We ran r2SCAN+rVV10 on the SbTe₂(101̄1) surface (space group P3̄m1) (remark: perhaps lowered by a distortion) and found that its surface formation energy is 0.26 J/m^2.

We ran r²SCAN on Co₂AlSi (space group Fm3̄m) and found that its mass density is 6.65 g/cm³, its decomposition energy (negative if stable) is -3 meV/atom, its cohesive energy is 4.95 eV per atom and its DOS at the Fermi level is 0.25 per eV per atom.

We ran HSEsol on In₄Se₃S₂ (space group C2/m) and found that its formation enthalpy is -0.57 eV per atom.

We ran r2SCAN+rVV10 on CoAl₃₁Bi₁₆Sb₁₆ (space group C2) and found that its bulk modulus is 52 GPa.

We ran r²SCAN on Nb₃Co₂Si (space group Fd3̄m) and found that its net spin moment is 0.40 μB per atom.

When SmAg₂Si₂ (space group I4/mmm) is calculated with r²SCAN, the V/N is 18.8 Å³ per atom. Experimentally, it has a volume of 18.58 Å³/atom (diffraction).

When SrAg8Al4 (space group I4/mmm) is calculated with r2SCAN+rVV10, the elongation of the equilibrium crystal habit is 1, the flatness of the equilibrium crystal shape is 1.04, the surface area fraction of the dominant form on the equilibrium crystal shape is 25 %, the average surface energy γ_avg of the Wulff particle is 1.23 J/m^2, the energy of formation for a particle 5 nanometres in size is 0.000 eV per atom and the particle sphericity from the Wulff construction is 0.97.

When Y₂Ru (space group Pnma) (nonmagnetic calculation) is calculated with r²SCAN, the formation enthalpy is -0.28 eV per atom.

When PrAl₂Si₂ (space group P3̄m1) is calculated with GGA-PBEsol, the V/N is 20.9 Å³ per atom.

When RaCa₃Ti₄O₁₂ (space group I4mm) is calculated with G0W0 from r2SCAN, the quasi-particle gap from single-shot GW is 4.20 eV.

We ran HSE06 (on a learned potential's structures, which DFT didn't relax again where its forces were small, with any size correction from that potential's own relaxations, and in HSE06's lattice) on Na₂ZnF₄ (space group Pbam) (ion: F, by: vacancy, directions: 1) and found that its F vacancy migration barrier along the lowest-energy path (HSE06) is 0.354 eV.

We ran r2SCAN+rVV10 on cubic perovskite CsCdBr3 (space group Pm-3m) and found that its V/N is 33.2 Å³ per atom. In the lab, it shows a volume of 30.28 Å³/atom (diffraction).

We ran r2SCAN+U on calcite-type VBO₃ and found that its free energy of adsorption ΔG_ads of OH is 0.32 eV, its overpotential for the oxygen evolution reaction (OER) is 1.57 V, its Gibbs free energy change for converting adsorbed OH to adsorbed O is 0.61 eV and its unsigned offset of the step free energy ΔG(OH → O) from 1.6 eV is 0.99 eV.

When Ca4Au3Bi (space group Pmm2) is calculated with r2SCAN+rVV10, the average surface energy γ_avg of the Wulff particle is 0.69 J/m^2, the flatness of the equilibrium crystal shape is 1.086, the elongation of the equilibrium crystal habit is 1.08, the particle sphericity from the Wulff construction is 0.90 and the energy of formation for a particle 5 nanometres in size is -0.669 eV per atom.

We ran r²SCAN on the (221) surface of PrIn2Sn (space group P4/mmm) and found that its surface formation energy is 0.72 J/m^2.

When the olivine-type CaMgGeO₄(121) surface is calculated with r²SCAN (remark: perhaps lowered by a distortion), the surface formation energy is 1.22 J/m^2.

When ScMg₂In₃ (space group Cmmm) is calculated with r²SCAN, the mass density is 5.49 g/cm³, the decomposition energy (negative if stable) is 13 meV/atom, the cohesive energy is 2.77 eV per atom and the DOS at the Fermi level is 0.41 per eV per atom.

We ran the study of doping limits (r2SCAN+rVV10, against HSE06's band edges) on Cs2Cd3Te4 (space group Ibam) and found that its n-type pinning energy below the CBM is 0.52 eV and its VBM-referenced Fermi energy at the hole-doping limit is 0.29 eV.

We ran r2SCAN+rVV10, against HSE06's band edges on Cu_Zn in Cd₇ZnTe₈ (space group F4̄3m) and found that its acceptor energy level E_A measured from the top of the valence band is 0.23 eV, its deepest defect transition level, from the nearer of the VBM and CBM is 0.23 eV, its defect-related photoluminescence (PL) peak energy is 1.33 eV and its classical capture barrier is 8.11 eV.

When the Hf₂InC MAX phase(101̄0) surface (space group P6₃/mmc) is calculated with r2SCAN+rVV10, the WF is 3.97 eV.

When Hᵢ in ScHf₅N₆ (space group C2/m) is calculated with r²SCAN, the H–host binding energy for a single guest atom is -1.48 eV, the volume change on inserting one H atom is 3.3 Å^3 and the change in the cell's net magnetic moment due to a single hydrogen interstitial is 0.00 μ_B.

When MgHf₂N (space group Cmcm) is calculated with r²SCAN, the calculated bandgap energy is 0.00 eV.

We ran r2SCANh on CuMn₆(P₃O₁₀)(P₂O₇)₂ (space group P2₁/m) and found that its net spin moment is 0.00 μB per atom.

We ran r²SCAN on UPtGa (space group P6̄2m) and found that its V/N is 19.9 Å³ per atom.

When Ti (space group P4₁32) (nonmagnetic calculation) is calculated with r²SCAN, the mass density is 4.56 g/cm³, the cohesive energy is 4.54 eV per atom and the DOS at the Fermi level is 1.018 per eV per atom. Experimentally, Ti (hcp, P63/mmc) has a cohesive energy of 468.92 kJ/mol. Experimentally, Ti (phase not stated) has a density of 4510 kg/m³ (100 K).

When the Cu₇Au(111) surface (space group Fm3̄m) is calculated with r2SCAN+rVV10, the surface formation energy is 1.71 J/m^2.

We ran r²SCAN on v_Pd⁰ in LaThPd₆ (space group P4/mmm) (Pd-rich conditions) and found that its defect formation energy is 1.52 eV.

When the WNiSi(112) surface (space group Pnma) (nonmagnetic calculation) is calculated with r²SCAN, the WF is 4.86 eV.

When interstitial Sc in ScGa3N4 (space group Cm) is calculated with the study of a defect (r2SCAN, against HSE06's band edges), the defect formation energy (DFE) with E_F at the center of the band gap, under defect-favoring growth conditions is 3.83 eV and the energy to form the interstitial from its elemental reservoir at a mid-gap Fermi level is 0.78 eV.

When Al₃₂F (space group P4̄3m) (nonmagnetic calculation) is calculated with r²SCAN, the mass density is 2.81 g/cm³, the cohesive energy is 3.58 eV per atom and the DOS at the Fermi level is 0.392 per eV per atom.

We ran r²SCAN on the gamma-CuMoO₄(011̄) surface (space group P1̄) and found that its surface formation energy is 0.20 J/m^2.

We ran r2SCAN+rVV10 on the (010) surface of Cs2Hg3Se4 (space group Ibam) and found that its surface formation energy is 0.26 J/m^2.